Calculated properties

formula, space group, case, theory, remark, result, experimental value
tetragonal tin monoxide, No. 87, +2.4% isotropic strain within the (100) plane, HSE06 hybrid DFT, -, calculated Eg^dir 1.990 eV, unstrained SnO (P4/nmm): smallest direct gap = 2.27 eV
trigonal LaLiCu2Ni2, No. 164, -, r2SCAN meta-GGA, -, atomic volume 16 Å³ per atom, -
tetragonal Cd5S4Se, No. 87, uniaxial [001] strain of +1%, TM, -, calculated Eg^dir 0.696 eV, -
tetragonal LuZrBi, No. 129, -, r2SCAN meta-GGA, -, atomic volume 26 Å³ per atom, -
orthorhombic zinc germanium arsenide, No. 40, -, GGA-PBEsol, -, atomic volume 23 Å³ per atom, ZnGeAs2 (I-42d): volume = 22.40 Å³/atom (diffraction)
MgAu2Ga, P63/mmc, +1.5% biaxial strain in the (11-20) plane, GGA-PBEsol, -, atomic volume 18 Å³ per atom, "unstrained MgAu2Ga (P63/mmc): volume = 17.91 Å³/atom (297 K, diffraction)"
monoclinic NiAu5In4, No. 12, -, r2SCAN meta-GGA, -, electronic DOS in a window of about ±0.2 eV centered on the Fermi energy 0.406 states/eV per atom, -
orthorhombic LaTa3O9, No. 62, -, GGA-PBEsol, without LO-TO splitting, ω_max(Γ) 890 cm⁻¹, -
monoclinic Ti3B2O, No. 12, -, TM, -, electronic DOS in a window of about ±0.4 eV centered on the Fermi energy 0.288 states/eV per atom, -
hexagonal Nb4GeC3, No. 194, -, r2SCAN meta-GGA, -, electronic DOS in a window of about ±0.4 eV centered on the Fermi energy 0.411 states/eV per atom, -
Rh4NiAgAl6, C2/m, -, r2SCAN meta-GGA, -, bulk modulus B0 185 GPa, -
tetragonal Cs3TaSe4, No. 121, -, GGA-PBEsol, -, atomic volume 49 Å³ per atom, -
tetragonal AuCd4, No. 87, -, r²SCAN+SOC, -, atomic volume 20 Å³ per atom, -
hexagonal V6CuTeSe, No. 174, in the Ti6CuTeSe lattice, r2SCAN meta-GGA, -, electronic DOS in a window of about ±0.2 eV centered on the Fermi energy 0.968 states/eV per atom, -
tetragonal Ta4BC, No. 127, -, GGA-PBEsol, -, electronic DOS in a window of about ±0.4 eV centered on the Fermi energy 0.453 states/eV per atom; G_VRH 172.7 GPa; polycrystalline Young's modulus (Hill) 428.1 GPa; C11 547.1 GPa; C12 120.6 GPa; C13 170.0 GPa, -
rhombohedral BaSrPCl, No. 160, -, PET-MAD-S 1.6 (machine-learned potential), -, formation enthalpy -2.0 eV atom⁻¹, -
trigonal HfAl2C2, No. 156, -, PET-OMat-S (machine-learned potential), -, formation enthalpy -0.2 eV atom⁻¹, -
orthorhombic AlCoAg14, No. 65, -, PET-OMat-S (machine-learned potential), without LO-TO splitting, ω_max(Γ) 194 cm⁻¹, -
rhombohedral Au6Cd, No. 148, -, HSE06 hybrid DFT, -, formation enthalpy 0.0 eV atom⁻¹, -
tetragonal VPt5, No. 123, -, GGA-PBEsol, -, atomic volume 15 Å³ per atom, -
tetragonal Mn2InGa, No. 123, -, DFT-LDA, -, atomic volume 14 Å³ per atom, -
CdGa2PbAs4, I-42m, -, PET-OMat-S+D3(BJ) (machine-learned potential), -, bulk modulus B0 55 GPa, -
orthorhombic manganese ditelluride, No. 64, -0.8% isotropic strain within the (001) plane, r²SCAN+rVV10, -, net spin moment 1.1 μB/atom, -
cubic V6GaRh, No. 200, -, MACE-MPA-0 (machine-learned potential), -, atomic volume 14 Å³ per atom, -
CdMg5Se6, P3m1, -, HSE06 hybrid DFT, -, bulk modulus B0 50 GPa, -
orthorhombic RbKMg2BiSb, No. 38, -, SevenNet-0 (machine-learned potential), -, formation enthalpy -0.5 eV atom⁻¹, -
Fe3Au8, C2/m, -, HSE06 hybrid DFT, -, atomic volume 17 Å³ per atom, -
rhombohedral In2Al5As4P3, No. 160, under 0.5 GPa pressure, GGA-PBEsol, -, conduction-band effective mass 0.35 m_e, -
monoclinic BiAs7S12, No. 6, "(010) biaxial strain, ε∥ = +1.6%, ε⊥ = 0", B3PW91, -, calculated bandgap 2.0 eV, -
tetragonal Ti4O5, No. 87, +2% isotropic strain within the (001) plane, SevenNet-0 (machine-learned potential), -, atomic volume 10 Å³ per atom, -
rhombohedral In2PbZrO6, No. 146, -, SevenNet-l3i5+D3(BJ) (machine-learned potential), -, G_VRH 43.26 GPa; polycrystalline Young's modulus (Hill) 116.5 GPa; C11 219.8 GPa; C12 127.2 GPa; C13 85.81 GPa; C33 147.6 GPa, -
tetragonal Ru3Mo3Ni2, No. 99, in the W3Mo3Ni2 lattice, MS0, -, electronic DOS in a window of about ±0.2 eV centered on the Fermi energy 0.684 states/eV per atom, -